Calculated properties

We ran PBE on tetragonal SrHfO3 (space group I4/mcm) (remark: doubtful: it includes the strain energy of another functional's geometry) and found that its energy per atom referenced to the Cmcm structure is 1.58 meV/atom.
When GeSSe (space group P3m1) (uniaxial [1-100] strain of +0.5%) is calculated with PBE+D3, the min. optical phonon freq. at Γ (imag. as negative) is 145.8 cm^-1.
As measured, unstrained YVO4 (zircon, I41/amd) has a band gap of 3.8 eV (single crystal, optical absorption and reflectance). When YVO4 (space group I41/amd) (+3% uniaxial strain along [110]) is calculated with PBEsol, the calculated smallest direct gap is 2.887 eV.
We ran MACE-MPA-0 (machine-learned potential) on HfCr3N4 (hafnium chromium nitride) (space group Pm-3m) (remark: not the ground state) and found that its cell volume per atom is 10 Å³/atom.